First-principles data

Compound; Space group; Case; Method; Remark; Result; experiment
In4AsP3; P-43m; -; PBE; -; "ρ_calc 4.785 g/cm³; avg. NN distance r_NN 2.598 Å; cell parameter a 6.015 Å; mean In-site bond distance (CN = 4) 2.605 Å"; -
WP; P63mc; -; PBE; -; "ρ_calc 10.87 g/cm³; avg. NN distance r_NN 2.401 Å; cell parameter a 3.047 Å; lattice parameter c 8.166 Å; mean P-site bond distance (CN = 4) 2.413 Å"; WP (MnP type, Pnma): density = 12.06 g/cm³ (direct density measurement)
BeZn3Te4; Cc; -; PBE; -; "ρ_calc 5.396 g/cm³; avg. NN distance r_NN 2.561 Å; cell parameter a 14.80 Å; cell parameter along the b axis 8.549 Å; lattice parameter c 7.382 Å; conventional unit cell angle β 109.4 degrees"; -
A15 Mo3Sn; -; -; r2SCAN; -; "ρ_calc 10.18 g/cm³; avg. NN distance r_NN 2.625 Å; cell parameter a 5.099 Å; mean Mo-site bond distance (CN = 14) 2.963 Å"; a = 5.094 Å
InAgP2O6; C2; -; PBE+D3(BJ); -; "ρ_calc 4.819 g/cm³; avg. NN distance r_NN 1.724 Å; cell parameter a 5.330 Å; cell parameter along the b axis 9.210 Å; lattice parameter c 5.622 Å; conventional unit cell angle β 108.1 degrees"; -
ordered Sn0.5Ge0.5N; P21/c; -; PBE; -; "ρ_calc 5.341 g/cm³; avg. NN distance r_NN 1.940 Å; cell parameter a 7.960 Å; cell parameter along the b axis 6.419 Å; lattice parameter c 5.538 Å; conventional unit cell angle β 105.4 degrees"; -
BaSrNb2O6; P4/mmm; -; r2SCAN; -; "ρ_calc 6.247 g/cm³; avg. NN distance r_NN 2.193 Å; cell parameter a 4.069 Å; lattice parameter c 8.135 Å; mean Nb-site bond distance (CN = 6) 2.034 Å"; -
Mg2CdZnO4; I4/mmm; -; PBE; -; "ρ_calc 5.497 g/cm³; avg. NN distance r_NN 2.168 Å; cell parameter a 4.465 Å; lattice parameter c 17.60 Å"; -
Al2B4N5Sb; Amm2; -; PBE+D3(BJ); -; "ρ_calc 3.029 g/cm³; avg. NN distance r_NN 1.524 Å; cell parameter a 6.202 Å; cell parameter along the b axis 8.123 Å; lattice parameter c 6.290 Å; mean Sb-site bond distance (CN = 3) 2.444 Å"; -
CaPbZrTiO6; Pmm2; -; PBEsol; -; "ρ_calc 6.031 g/cm³; avg. NN distance r_NN 2.014 Å; cell parameter a 5.550 Å; cell parameter along the b axis 5.586 Å; lattice parameter c 4.284 Å; mean Ca-site bond distance (CN = 4) 2.373 Å"; -
Hf5GaSn3; P63/mcm; -; PBEsol; -; "ρ_calc 12.03 g/cm³; avg. NN distance r_NN 2.821 Å; cell parameter a 8.541 Å; lattice parameter c 5.763 Å; mean Ga-site bond distance (CN = 8) 2.751 Å"; a = 8.556, c = 5.786 Å (single crystal, single-crystal X-ray diffraction)
rocksalt SnSb; Fm-3m; -; PBE; -; "ρ_calc 6.739 g/cm³; avg. NN distance r_NN 3.094 Å; cell parameter a 6.189 Å; mean Sb-site bond distance (CN = 6) 3.094 Å"; density = 6.94 g/cm³ (B1), a = 6.13 Å (NaCl type)
La2NiSiTe6; P4/mmm; -; PBEsol; -; "ρ_calc 6.819 g/cm³; avg. NN distance r_NN 2.741 Å; cell parameter a 5.178 Å; lattice parameter c 10.26 Å; mean Te-site bond distance (CN = 2) 2.581 Å"; -
PtTe; Fm-3m; -; PBE+D3(BJ); -; "ρ_calc 12.85 g/cm³; avg. NN distance r_NN 2.753 Å; cell parameter a 5.505 Å; shortest interatomic distance involving Pt 2.753 Å"; -
fluorite-type PtSn2; Fm-3m; -; PBEsol; -; "ρ_calc 10.70 g/cm³; avg. NN distance r_NN 2.793 Å; cell parameter a 6.450 Å; mean Sn-site bond distance (CN = 4) 2.793 Å"; a = 6.425 Å (fluorite type)
In2B2AsSb3; Pmm2; -; r2SCAN; -; "ρ_calc 5.847 g/cm³; avg. NN distance r_NN 2.423 Å; cell parameter a 4.008 Å; cell parameter along the b axis 4.026 Å; lattice parameter c 12.17 Å; mean B-site bond distance (CN = 4) 2.344 Å"; -
Co3Cu4Al5; Cmm2; -; PBEsol; -; "ρ_calc 6.127 g/cm³; avg. NN distance r_NN 2.342 Å; cell parameter a 4.589 Å; cell parameter along the b axis 8.242 Å; lattice parameter c 8.110 Å; average first-shell bond length around the Co site 2.758 Å"; -
InGa4P2Bi3; R3m; -; PBEsol; -; "ρ_calc 6.448 g/cm³; avg. NN distance r_NN 2.527 Å; cell parameter a 4.279 Å; lattice parameter c 52.76 Å; mean Bi-site bond distance (CN = 4) 2.706 Å"; -
LiLaTa2O6; P4/mmm; -; PBEsol; -; "ρ_calc 7.889 g/cm³; avg. NN distance r_NN 2.149 Å; cell parameter a 3.996 Å; lattice parameter c 7.959 Å; mean Li-site bond distance (CN = 12) 2.871 Å"; -
Hf6TiC7; R-3m; -; PBE; -; "ρ_calc 11.67 g/cm³; avg. NN distance r_NN 2.298 Å; cell parameter a 3.261 Å; lattice parameter c 55.75 Å; mean Ti-site bond distance (CN = 6) 2.244 Å"; -
Sc3PbC; Pm-3m; -1.5% biaxial strain in the (001) plane; PBE; -; "ρ_calc 6.351 g/cm³; avg. NN distance r_NN 2.442 Å; smallest first-neighbour distance of scandium 2.246 Å; maximum first-shell bond length around scandium 2.294 Å; out-of-plane strain normal to (001) 0.608 %"; -
AgAu6Al5; P3m1; -; PBEsol; -; "ρ_calc 11.88 g/cm³; avg. NN distance r_NN 2.665 Å; cell parameter a 2.990 Å; lattice parameter c 25.72 Å; mean Al-site bond distance (CN = 12) 2.842 Å"; -
BiScO3; P3m1; -; PBE; doubtful; ρ_calc 7.271 g/cm³; -
ZnPbSTe; R3m; -; PBEsol; -; "ρ_calc 7.176 g/cm³; avg. NN distance r_NN 2.699 Å; cell parameter a 3.975 Å; mean Zn-site bond distance (CN = 6) 2.809 Å"; -
PdNiSi4; R-3m; -; PBEsol; -; "ρ_calc 5.298 g/cm³; avg. NN distance r_NN 2.364 Å; cell parameter a 3.932 Å; lattice parameter c 19.48 Å; mean Pd-site bond distance (CN = 8) 2.467 Å"; -
cubic BaTiO3; Pm-3m; started as Pmmm; PBE; -; "ρ_calc 5.919 g/cm³; avg. NN distance r_NN 2.182 Å; cell parameter a 4.029 Å; shortest interatomic distance involving Ti 2.015 Å"; density = 6.017 g/cm³ (cubic, above 393 K), a = 4.012 Å (cubic perovskite, above 200 C)
CuCd; Pm-3m; -; r2SCAN; -; "ρ_calc 9.339 g/cm³; avg. NN distance r_NN 2.729 Å; cell parameter a 3.151 Å; mean Cu-site bond distance (CN = 8) 2.729 Å"; -
CuTaCo2; P4/mmm; -; PBE; -; "ρ_calc 11.84 g/cm³; avg. NN distance r_NN 2.544 Å; cell parameter a 3.064 Å; lattice parameter c 5.415 Å; mean Cu-site bond distance (CN = 8) 2.534 Å"; -
YSc2GaN4; R-3m; -; r2SCAN; -; "ρ_calc 5.393 g/cm³; avg. NN distance r_NN 2.253 Å; cell parameter a 3.230 Å; lattice parameter c 31.14 Å; mean Ga-site bond distance (CN = 6) 2.202 Å"; -
MnFePt6; P4/mmm; -; PBE; -; "ρ_calc 17.68 g/cm³; avg. NN distance r_NN 2.758 Å; cell parameter a 3.917 Å; lattice parameter c 7.842 Å; mean Pt-site bond distance (CN = 12) 2.771 Å"; -
CdPtCl6; R-3; -; PBEsol; -; "ρ_calc 4.834 g/cm³; avg. NN distance r_NN 2.365 Å; cell parameter a 6.073 Å; lattice parameter c 16.78 Å; average first-shell bond length around the Cl site 2.326 Å"; -
cubic KBH4; F-43m; +2% uniaxial strain along [110]; PBE; -; "ρ_calc 1.176 g/cm³; avg. NN distance r_NN 1.495 Å; smallest first-neighbour distance of boron 1.230 Å; maximum first-shell bond length around boron 1.231 Å; mean ε_trans -0.506 %"; unstrained KBH4 (cubic, F-43m): density = 1.178 g/cm³